Computed values

crystal  symmetry  case  theory  remark  result  measured
niobium monoarsenide (NbAs)  I4₁md  Mn substitutional on As, on 1 of 18 sublattice sites  PBEsol  doubtful: the moment doesn't fit the electron count, so bands are partly filled on this k-mesh  total spin moment per cell 2.888 μB; maximum local spin moment 2.721 μB  -
InAgAu(110) surface  I4mm  t_film = 7.6 Å  MVS  -  calculated band gap 0.00 eV  -
Ga₂In₃P₅  C2  Se substitutional on P (site 1 of 3), on 1 of 15 sublattice sites  HSE06  -  substitutional energy 0.85 eV  -
ZnPtHf(100) surface  Cmcm  t_film = 4.3 Å  PBEsol  -  work function Φ 4.55 eV  -
MnSb4Se7  C2/m  -  PBEsol  not the ground state  maximum local spin moment 4.216 μB  -
CoTi₂  I4/mmm  -  LDA  -  N(E) within ~0.2 eV of E_F 0.935 states/eV per atom; Fermi velocity averaged over the Fermi surface 2.595 10⁵ m/s; maximum local spin moment 0.000 μB  -
Zn₂PtTa(110) surface  P4mm  t_film = 4.0 Å  PET-OMat-S (machine-learned potential)  -  surface energy γ 1.58 J m⁻²  -
cubic SrTiO3  Pm-3m  Mo substituting for Ti, 1 in 8  HSE06  doubtful: the moment doesn't fit the electron count, so bands are partly filled on this k-mesh  calculated maximum gap around the Fermi energy 1.751 eV; calculated energy gap between occupied and unoccupied states 0.000 eV; total spin moment per cell 0.500 μB; maximum local spin moment 0.558 μB  undoped SrTiO3 (perovskite, Pm-3m): band gap = 3.27 eV
Al₂Ti₃Hf₂C₃  R3̄m  Sc substitutional on Ti (3-fold site), on 1 of 12 sublattice sites  r2SCAN  -  a 3.169 angstrom; c-axis length 49.62 angstrom; average bond length at the dopant site (3 nearest neighbors) 2.272 angstrom; lattice volume change on a per-atom basis 1.076 %  -
PtRh₂(001) surface  I4/mmm  t_film = 11.5 Å  r2SCAN  -  ⟨d_NN⟩ 2.685 angstrom; film thickness measured between the outermost atomic centers 9.565 angstrom; minimum distance between any two atoms 2.669 angstrom  -
SrBaLi₂Sb₂(112̄0) surface  P3̄m1  t_film = 12.1 Å  PBEsol  -  ionisation energy 3.59 eV  -
GdPS  Pnma  Se substitutional on S (site 2 of 2), on 1 of 16 sublattice sites  PBEsol  -  a 5.359 angstrom; lattice constant b 5.316 angstrom; c-axis length 16.59 angstrom; average bond length at the dopant site (5 nearest neighbors) 2.844 angstrom; lattice volume change on a per-atom basis 0.522 %  -
MgFr₂F₄(100) surface  I4/mmm  t_film = 6.3 Å  HSE06  -  calculated band gap 5.28 eV  -
Si₅CGe₄  I4̄  neutral C-site vacancy, 40-atom supercell  r2SCAN  -  average outward breathing displacement of the defect's nearest neighbours -0.181 angstrom; maximum atomic displacement in the host lattice 0.263 angstrom  -
BiLi₂CsBr₆  R3̄  Ge substitutional on Bi, on 1 of 4 sublattice sites  r2SCAN+rVV10  -  substitutional energy 1.56 eV  -
Ag2CuSnSe4  I-4  (100) surface, 8.8 Å film  MACE-MPA-0 (machine-learned potential)  -  surface energy γ 0.40 J m⁻²  -
Mg2SeI2  -  sheet  HSE06  -  calculated maximum gap around the Fermi energy 3.528 eV; calculated energy gap between occupied and unoccupied states 3.528 eV  -
CuYOSe  P4/nmm  Ni substitutional on Cu, on 1 of 8 sublattice sites  SCAN0  doubtful: the run may have ended in a false, metastable or unconverged electronic or spin state  calculated maximum gap around the Fermi energy 1.358 eV; calculated energy gap between occupied and unoccupied states 0.000 eV  undoped CuYOSe (P4/nmm): optical gap = 2.58 eV (polycrystal, bulk sample)
Zn₅Ni₃La₂  P4̄m2  neutral Ni-site vacancy (4-fold site), 30-atom supercell  HISS  -  N(E) within ~0.4 eV of E_F 0.408 states/eV per atom  -
CuPt₂SrSi₂  -  (101̄0) thin film, ~11 Å thick, indexed on the ordered crystal's axes, outermost Pt replaced by Ni  PBEsol  doubtful  N(E) within ~0.2 eV of E_F 0.393 states/eV per atom  -
TiSn₂O₄  P4₂/mbc  Ni substitutional on Sn, on 1 of 8 sublattice sites  PBEsol+U  -  total spin moment per cell 2 μB; maximum local spin moment 1.743 μB  -
RhCaSb₂(100) surface  P4/nmm  t_film = 4.3 Å  r2SCAN  -  surface energy γ 0.68 J m⁻²  -
Co₃FeY₂(101̄0) surface  P6₃/mmc  t_film = 4.4 Å  PBEsol+DMFT  -  largest paramagnetic-state d-shell local moment at long times 2.180 μB; maximum short-time (τ = 0) d-shell moment 2.530 μB  -
lanthanum cobaltate (LaCoO₃)  R3̄c  -  HSEsol  -  calculated band gap 2.47 eV  band gap = 0.3 eV (at an unstated temperature, by optical conductivity)
HfZrV4  F-43m  Ti substituting for Hf, 1 in 4  r2SCAN  -  substitutional energy 0.16 eV  -
Mo2VSe5Te  Cm  sheet, 1 layer  rVV10  -  maximum local spin moment 0.699 μB  -
YNaP₂S₆  P1̄  neutral Y-site vacancy, 40-atom supercell  r2SCAN  -  total spin moment per cell 1 μB; maximum local spin moment 0.180 μB  -
BaCF(010) surface  C2/m  t_film = 6.5 Å  PBEsol+D3  -  ionisation energy 3.56 eV  -
cadmium diiodide (CdI₂)  P3̄m1  -  HSE06+D3  -  a 4.276 angstrom; c-axis length 56.45 angstrom; mass per unit volume 5.444 g/cm3; ⟨d_NN⟩ 3.001 angstrom; average layer spacing d_avg 7.056 angstrom  a = 4.24, c = 54.68 Å (diffraction); CdI2 (hexagonal): density = 5.64 g/cm³ (298 K)
In5Ga2P4As3  Cm  -  r2SCAN+SOC  -  calculated maximum gap around the Fermi energy 0.666 eV; calculated energy gap between occupied and unoccupied states 0.666 eV  -
Cu₄Ca₃Si₂(010) surface  C2/m  t_film = 8.0 Å  HSE06  doubtful: it includes the strain energy of another functional's geometry  surface energy γ 1.00 J m⁻²  -
AlPdGd  -  (101̄0) thin film, approximately 12 Å thick, with Lu on the outermost Gd sites  HSE06  -  N(E) within ~0.2 eV of E_F 0.523 states/eV per atom; spin polarization near E_F 11.77 %; maximum local spin moment 7.149 μB  -